Calculated properties

Experimentally, ZrSSe (alloy, P-3m1) has a band gap of 1.32 eV (optical absorption).
Task: estimate the DFT-HSE06 result for ZrSSe [P3m1, trigonal].
Answer: computed band gap E<sub>g</sub> 1.09 eV